- TaNb2Mn8Al [No. 156]: r²SCAN states at the Fermi level 0.67 per eV per atom
- NaPa2Cl11 [No. 72]: r2SCAN+rVV10 formation energy -2.10 eV per atom
- Zr6CuGa2 [P-62m]: r²SCAN interband ε2 (3 eV) 12, interband ε2 (5 eV) 9.6
- Zn2PCl [No. 122]: r2SCAN shifted to the HSE06 gap onset of direct absorption at 1 per μm 3.12 eV, computed onset above band gap 0.17 eV, onset of direct absorption at 10 per μm 3.85 eV, direct absorption at 589 nm 0.00 per μm, efficiency of an ideal solar cell 0.5 μm thick by direct absorption 3.1 %
- LaNiPdAl [No. 186]: r²SCAN mean Bader charge (La) 1.48 e, mean Bader charge (Ni) -1.16 e, mean Bader charge (Pd) -1.65 e, mean Bader charge (Al) 1.33 e
- ordered Mg0.75Zn0.25O [No. 221]: r²SCAN mean electron effective mass 0.31 electron masses
- CoHPO3·H2O [No. 29]: r2SCAN+U+rVV10 shifted to the HSE06 gap onset of direct absorption at 1 per μm 4.67 eV, computed onset above band gap 0.08 eV, onset of direct absorption at 10 per μm 7.22 eV, direct absorption at 589 nm 0.00 per μm, efficiency of an ideal solar cell 0.5 μm thick by direct absorption 0.0 %
- MnTe [No. 216]: r2SCAN+rVV10 formation energy -0.54 eV per atom [measured: MnTe (P63/mmc): formation enthalpy = -111.3 kJ/mol (powder, 298 K, calorimetry)]
- Cs3Sr(BO3)2 [No. 164]: r²SCAN quadrupole coupling size (B) 2.59 MHz, highest NQR line (B) 1.30 MHz, field gradient Vzz (O) 2.74 ×10²¹ V/m², field gradient's asymmetry (O) 0.17, quadrupole coupling size (O) 1.69 MHz, highest NQR line (O) 0.505 MHz
- ZnFeF4 [No. 65]: HSE06 sizes of the largest moments within atomic spheres (Fe) 3.48 μB
- CaPd6In5 [No. 65]: r²SCAN resistivity times mean free path along worst axis 13.5 ×10⁻¹⁶ Ω m²
- C14H8ClCuN5O4 [Cc]: r2SCAN+rVV10 bulk over shear modulus 3.52, longitudinal sound speed 3.47 km/s, transverse sound speed 1.58 km/s, mean sound speed 1.78 km/s, Debye temperature 240 K, minimum lattice thermal conductivity 0.76 W/(m K)